Calculated properties

Within PBE0@PBE, an atomically thin sheet of GeSb2SeTe3 (remark: doubtful) is found to have an electron affinity of 4.74 eV. WMo3Se3Te5 (space group P3m1, no. 156) was studied in rev-vdW-DF2, where its electron band mass equals 0.68 m0. Within r2SCAN, GaAl3As3Sb (space group Ima2, no. 46) (remark: doubtful: it includes the strain energy of another functional's geometry) is found to have an energy relative to the ordered R3m structure of 3.302 meV atom⁻¹. Within PBEsol, NaSr2SiI (space group P4mm, no. 99) (+4.5% shear strain between [100] and [001]) is found to have a lowest Γ-point phonon frequency excluding acoustic modes (imaginary reported as negative) of 41.25 cm-1. Within r²SCAN+SOC, ZrW2N3 (space group I4/mmm) is found to have a ΔEf of -0.47 eV/atom. KGaO2 (space group Fd-3m, no. 227) (at 5 GPa) was studied in HSE06@PBE, where its calculated band-gap energy equals 4.25 eV. Within SevenNet-l3i5+D3(BJ) (machine-learned potential), InGa3Se3S (space group P3m1, no. 156) (remark: without LO-TO splitting) is found to have a top zone-centre optical mode of 289 cm-1. L12 AgPt3 (space group Pm-3m) was studied in PBEsol, where its near-Fermi-level density of states (DOS, window half-width ≈ 0.2 eV) equals 0.911 states/eV per atom and its average band velocity magnitude at EF equals 4.309 10⁵ m/s. Mn3TeO6 (space group R-3, no. 148) was studied in mBJ (remark: not the ground state), where its magnetic moment per atom equals 1.50 μ_B/atom. Within SevenNet-0 (machine-learned potential), ZrMo2Cr (space group P2/m, no. 10) (remark: doubtful: it relaxed to a cell whose proportions differ from the given one's by over 8%) is found to have a bulk modulus B of 171 GPa. Al2B4N5P (space group P3m1, no. 156) was studied in rev-vdW-DF2, where its calculated band-gap energy equals 0.25 eV. Within PBEsol, Na2Cd3S4 (space group P-43m, no. 215) is found to have a volumetric mass density of 3.831 g/cc, a mean nearest-neighbour (NN) spacing of 2.589 angstrom, a length of lattice vector a of 6.052 angstrom and a mean bond length between the S site and its 5 nearest neighbours of 2.609 angstrom. rock-salt NbN (at 4.5 GPa) was studied in PBEsol (remark: without LO-TO splitting), where its top zone-centre optical mode equals 425 cm-1. In2PAs (space group P-4m2, no. 115) was studied in PET-MAD-S 1.6 (machine-learned potential), where its volume per atom equals 27.0 Å³ per atom. RuCo2Ni2Si10 (space group I4mm, no. 107) (at 12 GPa) was studied in PBEsol, where its length of lattice vector a equals 3.705 angstrom, its cell length c equals 27.00 angstrom, its volumetric mass density equals 5.530 g/cc, its mean nearest-neighbour (NN) spacing equals 2.266 angstrom, its shortest bond length from Si to its first coordination sphere equals 2.234 angstrom and its d_max from Si to its first coordination shell equals 2.655 angstrom. elpasolite Cs2LiYCl6 (space group Fm-3m, no. 225) was studied in AM05, where its lowest Γ-point phonon frequency excluding acoustic modes (imaginary reported as negative) equals 38.95 cm-1. VSSe (space group P3m1, no. 156) (+2% biaxial strain in the (0001) plane) was studied in PBE+D3(BJ), where its length of lattice vector a equals 3.276 angstrom, its cell length c equals 23.61 angstrom, its volumetric mass density equals 4.903 g/cc, its mean nearest-neighbour (NN) spacing equals 2.413 angstrom, its shortest bond length from S to its first coordination sphere equals 2.348 angstrom and its d_max from S to its first coordination shell equals 2.379 angstrom. Within LAK, In3BN4 (space group Pm) is found to have an electron band mass of 0.12 m0. TiP (space group P-6m2, no. 187) was studied in AM05, where its near-Fermi-level density of states (DOS, window half-width ≈ 0.4 eV) equals 0.882 states/eV per atom, its near-EF spin polarization equals -0.32 % and its maximum local spin moment equals 0.356 μ_B. Within PBEsol, FeCo2IrAl8 (space group P4/mmm, no. 123) (at 4 GPa) is found to have a near-Fermi-level density of states (DOS, window half-width ≈ 0.4 eV) of 0.555 states/eV per atom. BC2N (space group P2221, no. 17) (+2% uniaxial strain along [001], other dimensions held) was studied in MACE-MPA-0+D3(BJ) (machine-learned potential), where its elastic strain energy equals 4.637 meV atom⁻¹ and its uniaxial stress σ (positive in tension) equals 12.44 GPa. A sheet of SnS2 (+1% biaxial strain in its plane) was studied in LDA, where its directionally averaged hole effective mass (harmonic mean) equals 0.453 m0. WSe3 (space group P4/ncc, no. 130) was studied in LAK, where its calculated direct band gap equals 0.665 eV. corundum-type Ga2O3 (+1% biaxial strain in the (0001) plane) was studied in PBEsol, where its lowest Γ-point phonon frequency excluding acoustic modes (imaginary reported as negative) equals 148.6 cm-1. Within PBE, BaCaYAsO6 (space group F-43m) is found to have a volumetric mass density of 5.343 g/cc, a mean nearest-neighbour (NN) spacing of 2.108 angstrom, a length of lattice vector a of 8.161 angstrom and a mean bond length between the As site and its 6 nearest neighbours of 1.870 angstrom. Within PET-MAD-S 1.6+D3(BJ) (machine-learned potential), 2H-GaP is found to have a volume per atom of 19.9 Å³ per atom. In the lab, GaP (F-43m) shows a volume of 20.24 Å³/atom (diffraction). CrMoCN (space group P-6m2, no. 187) (at 4 GPa) was studied in PBEsol, where its length of lattice vector a equals 2.756 angstrom, its cell length c equals 10.81 angstrom, its volumetric mass density equals 8.126 g/cc, its mean nearest-neighbour (NN) spacing equals 2.049 angstrom, its shortest bond length from C to its first coordination sphere equals 2.022 angstrom and its d_max from C to its first coordination shell equals 2.151 angstrom. Within r²SCAN+rVV10, HfZrSe3Te (space group P3m1, no. 156) is found to have a near-Fermi-level density of states (DOS, window half-width ≈ 0.2 eV) of 0.137 states/eV per atom. Ba2TaIrO6 (space group P4/mmm, no. 123) (+4.5% biaxial strain in the (001) plane, other dimensions held) was studied in r2SCAN, where its calculated band-gap energy equals 0.00 eV. Within PBEsol+D3(BJ), Ga4PAs3 (space group R3m, no. 160) is found to have a calculated direct band gap of 0.347 eV. Measurements on Ga4PAs3 (alloy, F-43m) find a band gap of 1.72 eV (film, photoluminescence). ScBiTi2O6 (space group R3, no. 146) was studied in r²SCAN+rVV10, where its volume per atom equals 11.7 Å³ per atom. CoNiSi4 (space group R-3m) was studied in vdW-DF-cx, where its near-Fermi-level density of states (DOS, window half-width ≈ 0.2 eV) equals 0.193 states/eV per atom.